First-principles data

Task: estimate the rVV10 result for InAlTe2 (Cm).
Answer: volume per atom 32.7 A^3/atom

Q: What does r2SCAN meta-GGA give for VWN2 (P-62m)?
A: The volume per atom is 9.4 A^3/atom.

Task: estimate the DFT (PBEsol) result for Zr4AlSiN2 (P-6m2).
Answer: volume per atom 15.6 A^3/atom

Q: What does vdW-DF2 give for SnZnSe2 (R3m) (at 1 GPa)?
A: The volume per atom is 30.4 A^3/atom.

Q: What does r2SCAN meta-GGA give for Rh2As2SeS (P2_1)?
A: The volume per atom is 17.0 A^3/atom.

Task: estimate the DFT-LDA result for BaRhCu2 (R-3m).
Answer: volume per atom 20.4 A^3/atom

Q: What does MS-PBEl give for TaVPt6 (Cmmm) ((001) plane strained biaxially by +2.4%)?
A: The volume per atom is 15.4 A^3/atom.

Q: What does optB88-vdW give for Pb3Zn3Te4Se2 (P1)?
A: The volume per atom is 32.9 A^3/atom.

Task: estimate the r2SCAN meta-GGA result for CsKIn2O2 (Cm).
Answer: volume per atom 25.9 A^3/atom

Q: What does PBEsol+D3 give for NaHS (I4/m) ((001) plane strained biaxially by -2.4%)?
A: The volume per atom is 15.2 A^3/atom.

In the lab, BaSi2 (P-3m1) shows a volume of 25.20 Å³/atom (diffraction).
Q: What does DFT-LDA give for EuGe2-type BaSi2?
A: The volume per atom is 24.1 A^3/atom.

Task: estimate the HSE06 hybrid DFT result for LiCuHgSiS4 (I-4).
Answer: volume per atom 20.0 A^3/atom

Task: estimate the HSE12s result for WSi3C4 (Amm2) ((001) plane strained biaxially by -4.5%).
Answer: volume per atom 10.4 A^3/atom

Task: estimate the HSE06 hybrid DFT result for HgIn4As4O (R3m).
Answer: volume per atom 26.5 A^3/atom

Task: estimate the DFT-LDA result for C3IN (P2_1/m).
Answer: volume per atom 19.4 A^3/atom

Q: What does rigid-ion Morse (force field) give for SnGeO4 (P-421m)?
A: The volume per atom is 10.6 A^3/atom.

Q: What does TPSS give for BaTa2S6 (P-31m)?
A: The volume per atom is 27.2 A^3/atom.

Q: What does DFT (PBEsol) give for Au4Zr2Se3S3 (Cm)?
A: The volume per atom is 24.3 A^3/atom.

Task: estimate the MS2 result for LaTa2Ir2 (I4/mmm).
Answer: volume per atom 20.8 A^3/atom

Q: What does DFT-LDA give for Ba4O3 (P-43m)?
A: The volume per atom is 29.9 A^3/atom.

Q: What does PET-OMAD-S (machine-learned potential) give for Ga4PAs2Sb (P-42m)?
A: The volume per atom is 23.4 A^3/atom.

Q: What does PET-OMat-S (machine-learned potential) give for SnGeSi4 (I-4m2) ((001) plane strained biaxially by -0.75%)?
A: The volume per atom is 23.0 A^3/atom.

Q: What does optB86b-vdW give for CdHg3S4 (R3m) (P = 0.5 GPa)?
A: The volume per atom is 25.9 A^3/atom.

Task: estimate the DFT (PBEsol) result for Li2AuCl (Fm-3m).
Answer: volume per atom 17.4 A^3/atom